[LAK] MgZn3O4 in #156: calculated minimum direct energy gap = 1.960 eV [experiment: Mg0.25Zn0.75O (alloy, wurtzite, P63mc): band gap = 3.8 eV (film, 300 K, optical absorption)]
[RPBE+D3] zinc-blende AlP in F-43m, at 6 GPa (remark: without LO-TO splitting): maximum zone-center phonon frequency (no LO-TO splitting) = 468 cm⁻¹ [experiment: AlP (F-43m) at ambient pressure: zone-centre TO phonon = 54.6 meV (300 K)]
[AM05] ScCu2InO4 in #12: effective mass of electrons = 0.48 m_e
[PET-OMat-S (machine-learned potential)] ScNbMnCo in #99: atomic volume = 15 A^3/atom
[r2SCAN+D3(BJ)] VReS2Te2 in #187: magnetization M = 0.2 μB/atom
[GGA-PBEsol] FeMg3S8 in #148, (11-20) biaxial strain, ε = -1.5%: atomic volume = 16 A^3/atom
[PBEsol0] Pb2SSe in #12 (remark: doubtful: it includes the strain energy of another functional's geometry): energy relative to the C2/m ordering = -2.042 meV atom⁻¹
[HSE06@PBE] KSbS2 in #166: calculated minimum direct energy gap = 2.014 eV [experiment: KSbS2 (C2/c): band gap = 1.67 eV (polycrystal, 300 K, database entry flagged as not calculated)]
[GGA-PBE] nickel diarsenide in #15, +3% uniaxial deformation along [001]: atomic volume = 18 A^3/atom [experiment: unstrained NiAs2 (Pnnm): volume = 16.29 Å³/atom (diffraction)]
[CHGNet 0.3.0 (machine-learned potential)] rock-salt VN in Fm-3m, on the lattice of TiN (remark: doubtful: the cell's symmetry or starting geometry may have kept it from a lower structure): C11 = 140.0 GPa, C12 = 144.1 GPa, C44 = 5.15 GPa [experiment: VN (Fm-3m): C11 = 533 GPa (film, line-focus acoustic microscopy), C12 = 135 GPa (film, line-focus acoustic microscopy), C44 = 133 GPa (film, line-focus acoustic microscopy)]
[PET-MAD-S 1.6+D3(BJ) (machine-learned potential)] platinum(IV) sulfide, freestanding sheet, under an in-plane biaxial strain of +4.8% (remark: without LO-TO splitting): maximum zone-center phonon frequency (no LO-TO splitting) = 322 cm⁻¹
[GGA-PBEsol] neodymium orthoferrite in #221, external pressure of 10 GPa (remark: not the ground state): atomic volume = 10 A^3/atom [experiment: NdFeO3 (Pnma) at ambient pressure: volume = 11.82 Å³/atom (293 K, diffraction)]